rhombohedral Al2Ga2Sc3LuO12 (space group R3, rhombohedral) by PBE -> computed Eg 4.31 eV
GaAl (space group R-3m) by PBE+D3 (remark: doubtful) -> mean density of states in a window of roughly ±0.4 eV centred on EF 0.371 states/eV per atom
tetragonal Ti2SrBaO6 (space group P4mm, tetragonal) by r2SCAN -> computed Eg 2.25 eV; vs experimental value: Ba0.5Sr0.5TiO3 (alloy, Pm-3m): optical gap 3.96 eV (film)
Heusler Rh2MnGe (space group Fm-3m, cubic), (110) surface plane, 8.5 Å thick film by PW91 (remark: doubtful: it includes the strain energy of another functional's geometry) -> specific surface energy 1.40 J/m^2
trigonal Zr3HfCN3 (space group P3m1, trigonal), F atom occupying a C lattice site, sublattice concentration 1/4 by r2SCAN -> ΔE_sub -2.72 eV
tetragonal RuTaN (space group P4/nmm, tetragonal) by PET-MAD-S 1.6 (machine-learned potential) -> formation enthalpy -0.73 eV per atom
trigonal SnZnAs2 (space group P3m1, trigonal), (11-20) surface plane, 8.4 Å thick film by LDA -> specific surface energy 0.64 J/m^2
rhombohedral Sb2Te3 (space group R-3m, rhombohedral) by PBE+D3(BJ) -> V/N 31.4 Å3/atom; vs experimental value: volume 31.24 Å³/atom (diffraction)
wurtzite CdS (space group P63mc), (11-20) surface, 8.4 Å film by PBE -> electron affinity χ 4.30 eV; vs experimental value: CdS (P63mc): electron affinity 4.5 eV (n-type)
Cd6S3Te2Se (space group P31m) by PET-OMat-S (machine-learned potential) -> bulk modulus K 44 GPa
rhombohedral Al2InScO6 (space group R3, rhombohedral), Mo atom occupying a Sc lattice site, sublattice concentration 1/4 by PBE -> lattice parameter a 5.162 Å, c lattice constant 13.47 Å, mean dopant–neighbour distance over the 6 closest atoms 2.128 Å, change in average atomic volume 0.581 %
monoclinic Si4CGe3 (space group Pm, monoclinic), neutral vacancy on the C sublattice (site 2 of 2), 32-atom simulation cell by PW91 (remark: doubtful) -> total spin moment per cell 0.145 μB, maximum local spin moment 0.071 μB